First-principles data

formula, space group, case, method, remark, result, experimental value
trirutile-type MgO6Ta2, -, -0.8% uniaxial strain along [110], PBEsol, without LO-TO splitting, top zone-centre optical mode 882 cm^-1, -
ordered Sr2PCl0.5Br0.5, "P2/m, monoclinic", -, GAM, -, Voigt–Reuss–Hill shear modulus 18.13 GPa; Young's modulus E in the Hill approximation 45.36 GPa; Voigt-Reuss-Hill Poisson ratio ν_VRH 0.251; longitudinal sound velocity v_l (polycrystalline) 3.990 km s⁻¹; polycrystalline transverse sound velocity 2.301 km s⁻¹, -
B2 PdAl, Pm-3m, -, optB88-vdW, without LO-TO splitting, top zone-centre optical mode 213 cm^-1, -
ordered SrS0.5Se0.5, "P4/mmm, tetragonal", -2.25% biaxial strain in the (110) plane, PET-OMat-S+D3(BJ) (machine-learned potential), -, V/N 27.4 Å³ per atom, -
Sr2LuPO6, Fm-3m, started as R-3, DD-RSH-CAM, -, calculated direct band gap 8.333 eV, -
MgSn, "P-6m2, hexagonal", -, HSE06, -, calculated band gap E_g 0.00 eV, -
CoCu5, "P4/mmm, tetragonal", -, r2SCAN+rVV10, -, V/N 11.2 Å³ per atom, -
Hg2ZnSTe2, Cm, -, HSE06, -, m_e* 0.05 m_e, -
InAl2P3, I-4m2, +2% biaxial strain in the (001) plane, r2SCAN, -, strain perpendicular to the (001) plane -2.107 %, -
YSbO3, R3m, -, PBEsol, -, m_e* 0.69 m_e, -
Ca2InPd, "P4/mmm, tetragonal", -, PET-OMat-S (machine-learned potential), doubtful: it relaxed to a cell whose proportions differ from the given one's by over 8%, B_0 42 GPa, -
CdHgMg2Te6Zn2, "P2, monoclinic", -, TPSSh, -, calculated direct band gap 1.152 eV, -
CdMgNb2S7, "C2, monoclinic", -, HSE06, doubtful: the cell and its end members may not have kept one structure, excess enthalpy over a mechanical mixture of C2/m Mg2Nb2S7 and C2/m Cd2Nb2S7 8.834 meV per atom, -
Al2BP3, "I-4m2, tetragonal", -, LDA, -, V/N 16.9 Å³ per atom, -
AsBiSe, "C2/m, monoclinic", at 2 GPa, r2SCAN+D3(BJ), without LO-TO splitting, top zone-centre optical mode 220 cm^-1, -
LaAgMo2O8, I-4, at 10 GPa, PBEsol, -, "minimum optical phonon frequency ω_min at the Γ point (imaginary modes negative) 68.99 cm^-1; mean high-frequency relative permittivity 5.819; n_avg (long-wavelength limit, mean over directions) 2.412; birefringence (n_e − n_o) -0.065", -
AgCl5Li4, "R3m, rhombohedral", -1% uniaxial strain along [1-100], optB88-vdW, -, calculated direct band gap 2.714 eV, -
BiCuO2, P63/mmc, -, r2SCAN, -, directionally averaged hole effective mass (harmonic mean) 1.497 m_e; median optical excitation energy 5.149 eV, -
ZrTaAlC, P63mc, -, HISS+SOC, -, V/N 15.4 Å³ per atom, -
TiNbRh4Al2, Pmm2, -, SevenNet-l3i5 (machine-learned potential), -, heat of formation -0.70 eV per atom, -
C2Na2Pd, "P-3m1, trigonal", -3.6% uniaxial strain along [0001], HSE06, -, unit cell dimension a 4.517 Å; cell parameter along the c axis 5.064 Å; density 3.274 g/cm^3; average nearest-neighbour interatomic distance 1.939 Å; minimum first-shell distance around Pd 1.911 Å; longest Pd–neighbour distance in the first coordination sphere 1.911 Å, unstrained C2Na2Pd (P-3m1): a = 4.464 Å (powder diffraction)
Ag2CaSSiTe3, "Cm, monoclinic", -, HSE06, -, heat of formation -0.63 eV per atom, -
Cd2PbSb4Sn, "I-4, tetragonal", -, TASK, -, DOS within ~0.4 eV of E_F 0.069 states/eV per atom, -
C6Si2VW3, "P3m1, trigonal", -, MACE-MPA-0 (machine-learned potential), -, heat of formation 0.19 eV per atom, -
CaSe3Sr2, "P-3m1, trigonal", -, WC, -, m_e* 0.39 m_e, -
PbS4Sn2Zn, "Cm, monoclinic", -3% biaxial strain in the (100) plane, PBEsol, -, minimum optical phonon frequency ω_min at the Γ point (imaginary modes negative) 49.66 cm^-1, -
NSnYZn2, "P4/mmm, tetragonal", on the lattice of Mg2YSnN, r2SCAN, -, product of resistivity and electron mean free path along the c direction 73.90 10⁻¹⁶ Ω m², -
Rh2Ni3, Immm, -1% biaxial strain in the (100) plane, r2SCAN, -, unit cell dimension a 2.627 Å; unit cell dimension b 3.569 Å; cell parameter along the c axis 12.74 Å; density 10.62 g/cm^3; average nearest-neighbour interatomic distance 2.512 Å; minimum first-shell distance around Ni 2.502 Å, -
BiLi3S4, "I-42m, tetragonal", -, PBEsol, -, minimum optical phonon frequency ω_min at the Γ point (imaginary modes negative) 82.70 cm^-1, -
NbSnS2Se2, P-3m1, -, HSE06+D3(BJ), -, minimum optical phonon frequency ω_min at the Γ point (imaginary modes negative) 38.08 cm^-1, -
SrAl2Te4, I422, -0.75% biaxial strain in the (001) plane, HSE06, -, calculated direct band gap 2.314 eV, -
ordered Ba0.25Sr0.75ZnIn, "Pm, monoclinic", -, HSE06, -, calculated band gap E_g 0.00 eV, -